Calculated properties

Crystal	Symmetry	System	experiment	Theory	Electron affinity [eV]
ordered Zr0.5Ti0.5O2(001) surface	C2/m, monoclinic	film thickness 14.5 Å	-	DFT (PBEsol)	3.99
boron nitride	-	isolated sheet	-	r2SCAN meta-GGA	0.79
zinc oxide(10-10) surface	-	film thickness 8.5 Å	electron affinity 4.6 eV ((10-10) face)	PBE+D4	4.78
Ga4AlAs5	I-4	(100) surface, 18.0 Å film	-	PBE+D4	4.00